First-principles data

Crystal	Symmetry	Case	Functional	Result	observed
Sc2Si2O7	C2/m	temperature: 300	Boltzmann equation in PET-OMat, on a structure that the potential relaxed and DFT didn't	proportion of lattice thermal conductivity due to interband phonon tunnelling at 300 K (Boltzmann transport, machine-learned interatomic potential) 4.92 %; 4ph share of the total scattering rate of heat-carrying phonons at 300 K (phonon BTE with an ML potential) 8.4 %; phonon mean free path at 50% cumulative lattice thermal conductivity at 300 K (BTE, machine-learning potential) 33.9 nm; BTE-calculated a-axis lattice thermal conductivity κ_L at T = 300 K using a machine learning potential (MLP) 8.11 W/(m·K); bb component of the lattice thermal conductivity tensor at 300 K (BTE with MLIP force constants) 8.10 W/(m·K); c-axis κ_lat at 300 K from Boltzmann transport with a machine-learned force field 9.77 W/(m·K)	thermal conductivity = 9.3 W/(m K) (polycrystal, 295 K, steady-state thermoreflectance)
Ba5Al6O14(110) surface	Cmc2_1	-	r²SCAN	surface energy 0.91 J/m^2	-
Ag2ZnSiTe4	I-4	temperature: 300, mass of: Si, mass: 118.7	Boltzmann equation in r2SCAN+rVV10, with Si's mass set to 118.7	off-diagonal share of the phonon thermal conductivity at 300 K from r2SCAN Boltzmann transport with one atomic species assigned a different mass 8.00 %; Γ_4ph/Γ_total of heat-carrying phonons at 300 K (r2SCAN, BTE, mass of one element changed) 25.0 %; mean free path Λ_50 at which the normalized cumulative κ_lat reaches 0.5 (r²SCAN BTE, one element's mass modified, T = 300 K) 37.0 nm; a-axis lattice thermal conductivity κ_lat at 300 K with mass substitution on one element (r2SCAN, phonon BTE) 1.18 W/(m·K); b-axis lattice thermal conductivity at 300 K (BTE, r2SCAN) with the atomic mass of one element changed 1.18 W/(m·K); κ_L along c at 300 K (r2SCAN BTE, mass of one atomic species changed) 1.11 W/(m·K)	-
ilmenite-type MgMnO3	-	-	r2SCAN+U	largest atomic magnetic moment 2.64 Bohr magnetons; net magnetization 0.72 T; energy of the lowest non-ferromagnetic order relative to the ferromagnetic state 2 meV per magnetic atom	ordered moment = 2.527 μB (for Mn, 3 K, powder neutron diffraction)
MgTiNi	P4/nmm	-	r²SCAN	shear modulus of elasticity 43 GPa; E 110 GPa	-
In2V2O7	C2/m	-	r²SCAN	theoretical band gap 0.63 eV	-
SrCaSn	Pnma	-	perturbation theory (r2SCAN)	electronic relative permittivity ε_el provided to AMSET 13.1	-
HoCoGe3	I4mm	-	r2SCAN with the coupling to phonons	electronic specific heat coefficient γ calculated with r2SCAN 4.46 mJ/(mol K²)	-
Sc2TiO5	Cmc21	-	an optimally tuned hybrid (PBE-based)	theoretical direct–fundamental bandgap difference (optimally tuned hybrid functional) 0.04 eV; tuned fraction of short-range exact exchange 24.5 %; quadratic spread of the Wannier function used to tune the functional 1.08 Å²	-
Ni4Al	I4/m	-	r²SCAN	largest atomic magnetic moment 0.44 Bohr magnetons; net magnetization 0.33 T; absolute spin polarisation at the Fermi level 53 %; energy of the lowest non-ferromagnetic order relative to the ferromagnetic state 11 meV per magnetic atom	-
Ba3As4	Fdd2	-	r2SCAN+rVV10	magnetic moment per atom 0.00 μ_B/atom	-
LaPd2Al2	P4/nmm	-	r²SCAN	ω_p,mid/ω_p,max (principal values) 1; total solar absorptance of a smooth, flat surface 34 %; visible light transmittance of a film 10 nm thick 38 %; LSPR quality factor −ε′/ε″ (λ = 633 nm) 0.81; reflectance at 633 nm 66 %; 633 nm reflectivity contrast between light polarizations 6 points	-